DFT results

Compound; Symmetry; Case; Theory; Volume [Å^3/atom]; lab value
Ca2NiN2; No. 139; -; PBE0; 15.4; volume = 15.56 Å³/atom (297 K, diffraction)
Pb3ZnSe4; Amm2; -; HSE06; 28.4; -
ordered Ga0.5Al0.5N; No. 59; -2% isotropic strain within the (100) plane; vdW-DF-C09; 8.8; -
Na4RaP2; R-3m; -3% uniaxial strain along [1-100]; r2SCAN+D3(BJ)+SOC; 25.1; -
BaSr3ZnCd; No. 38; -; r2SCAN+SOC; 40.6; -
Zr2Ir2BiSb; No. 115; -; LDA; 21.0; -
chalcopyrite copper gallium sulfide; No. 122; -1% uniaxial strain parallel to [110]; PBEsol; 18.2; unstrained CuGaS2 (I-42d): volume = 18.72 Å³/atom (diffraction)
Sc2Si; No. 129; -; BEEF-vdW; 20.2; -